{"compound": "rhombohedral ordered Na₀.₅Li₀.₅Ta₀.₅Nb₀.₅S₃", "space_group": "R3, rhombohedral", "method": "MACE-MPA-0+D3(BJ) (machine-learned potential)", "lowest optical phonon at the zone centre (negative if imaginary) [cm⁻¹]": 49.87}
{"compound": "rocksalt PbSe", "system": "+0.8% biaxial strain in the (001) plane", "method": "PW91", "volume [Å³/atom]": 30.3, "observed": "unstrained PbSe (Fm-3m): volume 28.71 Å³/atom (diffraction)"}
{"compound": "hexagonal Co₆ScP₄", "space_group": "P6̄m2, hexagonal", "method": "DFT-PBE", "lattice constant a [Å]": 6.496, "lattice constant c [Å]": 3.449}
{"compound": "hexagonal PVSe₄", "space_group": "P6̄m2, hexagonal", "method": "PBE+D3(BJ)", "density [g/cm³]": 5.523, "mean distance to the nearest neighbour [Å]": 2.517, "lattice constant a [Å]": 3.288, "lattice constant c [Å]": 12.78, "mean distance from the P site to its 6 nearest neighbours [Å]": 2.552}